When NaLiMgSiS4 (space group Pc) (temperature: 300) is calculated with Boltzmann equation in the hybrid HSE06, the mean lattice thermal conductivity at 300 K by the Boltzmann equation in HSE06 is 2.99 W/(m K), the lattice thermal conductivity in its worst direction at 300 K by the Boltzmann equation in HSE06 is 2.41 W/(m K), the ratio of the best direction's lattice thermal conductivity to the worst's at 300 K by the Boltzmann equation in HSE06 is 1.61, the mean width of the phonons, as a share of their frequency, at 300 K by the Boltzmann equation in HSE06 is 2.30 % and the share of the lattice thermal conductivity that is tunnelling between modes at 300 K by the Boltzmann equation in HSE06 is 9.00 %.

When monoclinic GaGeN3Zn (space group P21, No. 4) is calculated with r2SCAN, the energy of formation is -0.4 eV per atom.

When cubic CuK3O (space group Pm-3m, No. 221) is calculated with r2SCAN, the bulk modulus is 20 GPa.

When orthorhombic BiC4F3O12Rb4SSr3 (space group Pmm2, No. 25) is calculated with HSE06 with spin-orbit coupling, the band gap with spin-orbit coupling in HSE06 is 0.85 eV, the spin splitting at the valence edge in HSE06 is 170 meV, the linear coefficient of the valence edge's spin splitting in HSE06 is 3.73 eV Å, the share of Rashba's pattern in the valence edge's spins in HSE06 is 51 %, the share of the valence edge's spins on one axis in HSE06 is 100 % and the overall share of the valence edge's spins on one axis in HSE06 is 100 %.

When BaNb2O6 (space group R3m) is calculated with r2SCAN+rVV10, the change of the mean refractive index with pressure is 10.67 10⁻³ per GPa, the largest acousto-optic figure of merit for longitudinal sound is 34.76 10⁻¹⁵ s³/kg and the largest Brillouin figure n⁷p²/ρv is 1648 10⁻⁹ m² s/kg.

When B2 MnNi (space group Pm-3m) is calculated with r2SCAN, the bulk modulus is 151 GPa.

When monoclinic As2Br2Hg3Zn (space group Pc, No. 7) (wavelength: 355, thickness: 2000, diameter: 80, bias: 5, gap: HSE06, bands: semilocal) is calculated with a photodiode's simulation (drift-diffusion, with HSE06's gap and AMSET on r2SCAN's bands), the photodiode bandwidth is 2.46 GHz, the quantum efficiency at 355 nm is 100 %, the bandwidth-efficiency product is 2.46 GHz and the saturation current density is 163.3 A/cm².

When cubic Pd3Se4U (space group Pm-3n, No. 223) is calculated with r2SCAN, the energy of formation is -0.8 eV per atom.

When NaCuO2 (space group Pmmn) is calculated with r2SCAN+U, the energy of formation is -1.1 eV per atom.

When Cu9Al3Si (space group P-43m) is calculated with r2SCAN, the width of the hyperbolic range of photon energy is 0.00 eV, the chroma C* is 3, the lightness L* is 83, the redness a* is 3, the yellowness b* is 1 and the least plasma energy over polarisations is 3.94 eV.

When tetragonal IOSc (space group I4/m, No. 87) is calculated with HSE06, the theoretical least direct gap is 3.60 eV and the theoretical band gap with spin-orbit coupling is 2.99 eV.

When Mg16Ni21O40 (space group C2/m) is calculated with r2SCAN+U, the bulk modulus is 180 GPa.

When orthorhombic Cu6O4Sr (space group Pbcn, No. 60) is calculated with r2SCAN+U, the net moment is 0.0 μB per atom.

We ran PBEsol on Ni2GeSb (space group P-6m2) and found that its density is 8.50 g/cm³, its energy above competing phases is 40 meV/atom and its states at Fermi level is 0.56 per eV per atom.

When Ti3SiC2 (space group P63/mmc) (spin-orbit: if heavy) is calculated with phonons alone in r2SCAN, at 300 K, the phonon-limited resistivity at 300 K in r2SCAN, with any correction for spin-orbit coupling is 18.79 μΩ cm and the mean free path of electrons at 300 K in r2SCAN, with any correction for spin-orbit coupling is 9.0 nm.

When LaAg8Ga4 (space group I4/mcm) is calculated with PBEsol, the volume is 19 Å³ per atom.

We ran PBE0 on monoclinic AcNbO6Zr (space group P21/c, No. 14) and found that its theoretical least direct gap is 6.32 eV and its density is 6.42 g/cm³.

When Sr3Eu3Mg2Si4O16 (space group P2/c) is calculated with r2SCAN, the Young's modulus is 160 GPa.

When KGaO2 (space group Pna21) is calculated with r2SCAN, the volume is 15 Å³ per atom. As measured, KGaO2 (Pbca) has a volume of 15.07 Å³/atom (diffraction).

We ran r2SCAN+U on the (311) surface of MnRh2O4 (space group Fd-3m) (remark: may be polar) and found that its surface energy is 1.8 J/m².

When orthorhombic N2OSc3 (space group Immm, No. 71) is calculated with r2SCAN, the energy of formation is -2.6 eV per atom.

We ran HSE06 on monoclinic HfLa2MgO6 (space group P21/c, No. 14) and found that its energy of formation is -3.5 eV per atom.

When the (2-1-13) surface of Rb6MgTl6Sn6 (space group R-3) is calculated with r2SCAN, the surface energy is 0.3 J/m².

When Sc6TeO12 (space group R-3) is calculated with HSE06, the theoretical least direct gap is 5.47 eV.

We ran HSE06 on rhombohedral Co4S3Sn6Te3 (space group R3, No. 146) and found that its theoretical least direct gap is 1.15 eV.

When WO3 (space group P2/c) is calculated with r2SCAN, the volume is 13 Å³ per atom. In the lab, WO3 (P21/c) shows a volume of 13.24 Å³/atom (diffraction).

We ran HSE06+D3 on orthorhombic AgAlMg2S4 (space group Pmn21, No. 31) and found that its net moment is 0.0 μB per atom.

When YAlH6 (space group R-3m) is calculated with Meep, on r2SCAN+rVV10 with the gap of HSE06, the efficiency of a flat lens's zone at 532 nm is 60 %.

We ran r2SCAN on YSc6Se8 (space group Immm) and found that its least plasma energy over polarisations is 4.04 eV, its ratio of the second-greatest to the greatest of the three principal plasma energies is 0.99, its share of sunlight that a flat surface absorbs is 53 %, its transmittance of daylight through a film 10 nm thick is 87 %, its plasmonic quality −ε1/ε2 at 633 nm is 0.00 and its reflectance at 633 nm is 12 %.

When tetragonal Li3TaTe4 (space group I-42m, No. 121) is calculated with r2SCAN, the shear modulus is 7 GPa and the Young's modulus is 18 GPa.

We ran PBE0 on monoclinic NaO6ScTi2 (space group P21/m, No. 11) (remark: without LO-TO splitting) and found that its top optical phonon is 800 cm⁻¹.

When tetragonal Al5Sc2Si (space group P4/mmm, No. 123) is calculated with r2SCAN+rVV10, the volume is 17 Å³ per atom.